## SnPbTi2O6 (I4mm)
hybrid DFT (HSE06) results
theoretical band gap: 2.40 eV

## InPd₅As (P4/mmm, #123)
HISS results
theoretical band gap: 0.00 eV

## BiCsSeS (Cm, #8)
PBEsol0 results
theoretical band gap: 2.23 eV

## NbZrB₄ (Pmma, #51), 2/2 SL
WC results
theoretical band gap: 0.00 eV

## AgPdYCa (F-43m, #216)
hybrid DFT (HSE06) results
theoretical band gap: 0.00 eV

## CdO (Fm-3m)
hybrid DFT (HSE06) results
theoretical band gap: 0.86 eV
lab value: band gap 0.84 eV (100 K, thermoreflectance)

## SnZnCu₂Se₂S₂ (Fmm2, #42), 1/1 SL
HISS results
theoretical band gap: 1.26 eV

## CuSrSb (P6₃/mmc, #194)
hybrid DFT (HSE06) results
theoretical band gap: 0.50 eV

## rutile HfO2 (P42/mnm), +1% biaxial strain in the (001) plane
HSEsol results
theoretical band gap: 5.40 eV
lab value: unstrained HfO2 (phase not stated): band gap 5.8 eV (approximate)

## CoFeSrSi₂ (I-4m2, #119), +2.25% equibiaxial strain in (001), other strain components zero
DFT (PBEsol) results
theoretical band gap: 0.00 eV

## TaSiBi (P4/nmm)
optB88-vdW results
theoretical band gap: 0.00 eV

## Ga2O3 (R3m), -1.5% biaxial strain in the (0001) plane
hybrid DFT (HSE06) results
theoretical band gap: 3.98 eV
lab value: unstrained Ga2O3 (C2/m): band gap 4.85 eV (300 K)

## Au₂SrBa₄S₇O (Cm, #8), +3% equibiaxial strain in (100), other strain components zero
hybrid DFT (HSE06) results
theoretical band gap: 1.19 eV

## PbSnTl₂Se₃ (Cm, #8), in the unit cell of Tl₂SnPbS₃
hybrid DFT (HSE06) results
remark: doubtful
theoretical band gap: 0.36 eV

## CrMoV₂ (F-43m, #216), (001)-plane biaxial strain: -1.5%
HSE12s results
theoretical band gap: 0.00 eV

## Nb₃Hf (Fm-3m, #225)
PBEsol+SOC results
theoretical band gap: 0.00 eV

## ordered Cs₀.₅Rb₀.₅PbI₃ (Pmn2₁, #31)
hybrid DFT (HSE06) results
theoretical band gap: 3.14 eV

## ordered Ga₀.₈Al₀.₂P₀.₈As₀.₂ (Imm2, #44)
hybrid DFT (HSE06) results
theoretical band gap: 2.13 eV

## ordered Mg₀.₅Cd₀.₅S (R3m, #160), (0001)-plane biaxial strain: +0.75%
WC results
theoretical band gap: 1.75 eV

## HfNa₂K₂Te₄ (C222, #21)
hybrid DFT (HSE06) results
theoretical band gap: 2.75 eV

## K₂RbP (Fm-3m, #225)
DFT (PBEsol) results
theoretical band gap: 1.01 eV

## ordered Cd₀.₂₅Hg₀.₅Zn₀.₂₅Te (P-4m2, #115), (110)-plane biaxial strain: -1%
evGW0@r2SCAN results
theoretical band gap: 0.76 eV

## PdTeO4 (C2/c)
hybrid DFT (HSE06) results
theoretical band gap: 2.10 eV

## ordered Cd₀.₂Mg₀.₈S₀.₄Se₀.₆ (R3m, #160)
DSH results
theoretical band gap: 3.98 eV